Computed values

Formula	Symmetry	System	Theory	Result	expt.
scheelite-type SrMoO4	I41/a	-	r²SCAN	bulk modulus B 73 GPa	bulk modulus 73 GPa (from elastic constants compiled in Landolt-Börnstein)
(10-10) Fe12Tc surface	R-3	-	r²SCAN	work function φ 4.41 eV	-
(0 0 1) hafnium tritelluride surface	P21/m	-	vdW-DF-cx	work function φ 4.96 eV	-
BaO8P2Pt	C2/m	-	r2SCAN+rVV10	density ρ 5.45 g/cc; energy above the convex hull of competing phases -4 meV per atom; cohesive energy (E_coh) 5.45 eV/atom	-
sulvanite-type copper vanadium telluride	P-43m	-	HSE06	calculated electronic band gap 1.10 eV	-
Ba3BiNaO6	R-3c	-	r²SCAN	bulk modulus B 82 GPa	-
Cd7CrHg24Se32	Cm	-	r2SCAN+rVV10	mean atomic volume 28.7 A^3/atom	-
As2Ge2Te5	P-3m1	-	vdW-DF-cx	mean atomic volume 26.7 A^3/atom	-
LaSnTe	P4/nmm	-	r²SCAN	density ρ 6.67 g/cc; cohesive energy (E_coh) 4.40 eV/atom; density of states at the Fermi level 0.557 per eV per atom	-
Pd6Ag5Sb	Immm	-	r²SCAN	mean atomic volume 16.4 A^3/atom	-
As4CaCu2La2Pb2	P-3m1	-	r²SCAN	density ρ 6.96 g/cc; energy above the convex hull of competing phases 137 meV per atom; cohesive energy (E_coh) 4.00 eV/atom; density of states at the Fermi level 0.73 per eV per atom	-
CuAu-ordered CuGaS2	P-4m2	-	the study of doping limits (r2SCAN, against HSE06's band edges)	p-type pinning energy relative to the VBM -0.30 eV; CBM energy minus n-type Fermi-level pinning energy 0.416 eV	-
iron triantimonide	Im-3	-	r²SCAN	bulk modulus B 72 GPa	bulk modulus 86 GPa (skutterudite (CoAs3 type), powder, high-pressure XRD)
Cu2GeS2Te	Cmc21	-	the study of doping limits (r2SCAN, against HSE06's band edges)	CBM energy minus n-type Fermi-level pinning energy 0.24 eV; p-type pinning energy relative to the VBM -0.68 eV; min(n-type doping limit below CBM, p-type doping limit above VBM) -0.68 eV	-
InN4PZn2	Pc	-	r2SCAN+rVV10	density ρ 6.01 g/cc; energy above the convex hull of competing phases 12 meV per atom; cohesive energy (E_coh) 4.09 eV/atom	-
FeGe3Ni12	Im-3m	-	r²SCAN	maximum on-site magnetic moment 3.29 Bohr magnetons; magnetisation μ0M 0.46 T; absolute value of the spin polarization at EF 61 %; FM stabilisation energy against the most favourable competing order 121 meV per magnetic atom	-
(1 1 3) Al6TaTi surface	P4/mmm	-	r²SCAN	work function φ 4.18 eV	-
Ca7Mo8O32Zn	P1	-	r²SCAN	density ρ 4.40 g/cc; energy above the convex hull of competing phases 18 meV per atom; cohesive energy (E_coh) 5.81 eV/atom	-
(0 1 0) GeHfTe4 surface	Cmc21	-	band alignment in G0W0 (on r2SCAN's bands)	G₀W₀ ionisation potential (IP) 5.13 eV; electron affinity χ of the lowest-energy surface from G_0W_0 4.45 eV	-
Mg(OH)F	Pnma	-	r2SCAN+rVV10	modulus of rigidity 51 GPa; Young's modulus of elasticity 127 GPa	-
(1 0 5) Au3Mg2 surface	I4/mmm	-	r²SCAN	work function φ 4.27 eV	-
Ir2NaO6	P-31m	-	r²SCAN	mean atomic volume 13.0 A^3/atom	-
monoclinic gadolinium molybdate	-	Vac_{O}⁰ defect, O-rich chemical potentials	r2SCAN+U	formation energy E_f 3.57 eV	-
NbXe8I7F56	I4	(110) surface	r2SCAN+rVV10	surface energy 0.16 J/m^2	-
lutetium orthoaluminate perovskite	-	face: (1 2 1)	a search for surface states (r2SCAN)	calculated combined extension of occupied and unoccupied surface states into the gap 2.44 eV; calculated extent of occupied surface states into the band gap 0.79 eV; calculated band gap narrowing due to unoccupied surface states 1.65 eV	-
GeI4	P21/c	-	r2SCAN+rVV10	modulus of rigidity 5 GPa; Young's modulus of elasticity 13 GPa	-
rhombohedral Al4C3	R-3m	-	HSE06	minimum vertical separation between the two lowest conduction bands near the CBM (HSE06, up to 5 eV) 1.48 eV	-
CrO6ScTe	P-31c	-	HSE06	magnetic moment per atom 0.00 μ_B/atom	-
(1 0 1) ordered CuIn0.5Al0.5Se2 surface	I-4	-	r2SCAN+rVV10	electron affinity Eea calculated with a semilocal XC functional 4.38 eV; E_vac − E_VBM (semilocal DFT) 5.23 eV	-
NTi3Zn	Cmcm	-	r²SCAN	modulus of rigidity 106 GPa; Young's modulus of elasticity 262 GPa	-
(2 0 1) lithium iron dioxide surface	P41212	-	r2SCAN+U	surface energy 1.22 J/m^2	-
Mn4RhS8	C2/m	-	r²SCAN	formation enthalpy -0.80 eV/atom	-